Ca$_6$As$_3$Br$_2$Cl (P31m) | vdW-DF2 | volume 32.9 Å³ per atom
ordered ScSbS$_{1.5}$Te$_{1.5}$ (C2/m) | PBE+D3(BJ) | formation energy -0.87 eV per atom
In$_2$Te$_3$, ultrathin sheet, -2% in-plane biaxial strain | PBEsol | density of states within about 0.2 eV of the Fermi level 0.395 states/eV per atom | mean in-plane stress, positive in tension -1.911 N/m
Mn$_3$BiO$_8$ (R$\bar{3}$m) | PBE (remark: doubtful: the gap is so narrow that the bands may be crossed or inverted) | calculated band gap 0.10 eV
ordered In$_{0.25}$Ga$_{0.75}$P$_{0.5}$Sb$_{0.5}$ (R3m) | SevenNet-0 (machine-learned potential) | bulk modulus 47 GPa
LuYSn$_6$ (P4/mmm) | PBE | volume 26.1 Å³ per atom
WSnS$_4$ (Imma) | PBEsol | bulk modulus 33 GPa
ordered PbS$_{0.2}$Se$_{0.8}$ (R$\bar{3}$m) | PBEsol | volume 27.8 Å³ per atom
PdAuBi$_8$ (C222), uniaxial [010] strain of -2.25%, laterally clamped | PBE | density of states within about 0.2 eV of the Fermi level 0.551 states/eV per atom
Sn4Se5S3 (Cm), +1% biaxial strain in the (010) plane | r2SCAN | volume 26.3 Å³ per atom
NaSi$_2$N$_3$ (Cmc2$_1$), -1.6% uniaxial strain parallel to [010] | PBEsol | longest distance from Si to its first shell of neighbours 1.766 Å | mean transverse strain 0.374 %
Cu$_2$O (Pn$\bar{3}$m), external pressure of 3 GPa | PBEsol+D3(BJ) | volume 12.2 Å³ per atom [measured: Cu2O (Pn-3m) at ambient pressure: volume 12.97 Å³/atom (diffraction)]
CaH$_2$GeO$_4$ (I$\bar{4}$2d) | r2SCAN | hole mass (harmonic mean over directions) 2.792 m_e
TaVO$_5$ (I4mm) | PBEsol | volume 17.0 Å³ per atom [measured: TaVO5 (Pnma): volume 16.19 Å³/atom (diffraction)]
In4P3As (Amm2) | PBEsol | transverse speed of sound in a polycrystal 2.483 km/s | elastic Debye temperature 278.2 K
Ga$_3$Sn (Cm) | PBE | density of states within about 0.2 eV of the Fermi level 0.270 states/eV per atom
Li2VCrO4 (C2/m), +3% uniaxial strain along [001] | PBE | largest spin moment on one atom 2.645 μB | energy relative to the unstrained cell 4.843 meV/atom | uniaxial stress, positive in tension 6.108 GPa
Rb$_2$ScAgBr$_6$ (Fm$\bar{3}$m), (111) plane strained biaxially by +4.5%, remaining dimensions unchanged | PBE | energy relative to the unstrained cell 18.43 meV/atom | mean in-plane stress, positive in tension 1.680 GPa
ZnTe, biaxially strained by +0.5% in the (110) plane | PET-OMat-S (machine-learned potential) | energy relative to the unstrained cell 0.390 meV/atom | mean in-plane stress, positive in tension 0.401 GPa
Li2ZnNbO4 (P-6m2, #187) | PET-OMat-S (machine-learned potential) | elastic constant C44 62.17 GPa
Y$_2$CoGa$_8$ (P4/mmm), -1% uniaxial strain parallel to [001] | PBE | volume 18.2 Å³ per atom
Mo2S3Se (Pm) | PBE+D3(BJ) | volume 17.9 Å³ per atom
RuCoPtSi$_6$ (Imm2) | PBEsol | formation energy -0.48 eV per atom
W$_3$GeV$_5$ (Fmm2) | SevenNet-0 (machine-learned potential) | volume 14.4 Å³ per atom
HfTiVN$_3$ (P3m1), (10$\bar{1}$0) plane strained biaxially by +1.6%, remaining dimensions unchanged | r2SCAN | mean distance to the nearest neighbour 2.145 Å | shortest distance from V to its first shell of neighbours 2.111 Å | longest distance from V to its first shell of neighbours 2.179 Å
SrH$_2$ (Fm$\bar{3}$m) | PBE | formation energy -0.52 eV per atom [measured: SrH2 (α, PbCl2 type, Pnma): formation enthalpy -177 kJ/mol (298 K)]
InNi3 (Pmmm) | PET-OMat-S (machine-learned potential) (remark: without LO-TO splitting) | highest zone-center phonon frequency 239 cm⁻¹
HfPtSe2Te2, sheet, +0.75% biaxial strain in its plane | PBEsol (remark: doubtful) | ionization potential 4.80 eV
β-SbO$_2$, -3% uniaxial strain parallel to [100] | PBEsol | longest distance from Sb to its first shell of neighbours 2.207 Å | mean transverse strain 0.622 %
Ag$_2$SnWO$_6$ (R$\bar{3}$) | PBEsol | mean electron effective mass 0.59 electron masses
CoCuGe$_2$ (Pmn2$_1$), (100) plane strained biaxially by +1%, remaining dimensions unchanged | r2SCAN | density of states within about 0.2 eV of the Fermi level 0.379 states/eV per atom
TiSiO$_4$ (Cmmm), +2% uniaxial strain parallel to [001] | PBE | lattice constant a 6.240 Å | lattice constant b 6.337 Å | lattice constant c 2.861 Å | density 4.108 g/cm³ | mean distance to the nearest neighbour 1.843 Å | shortest distance from Si to its first shell of neighbours 1.811 Å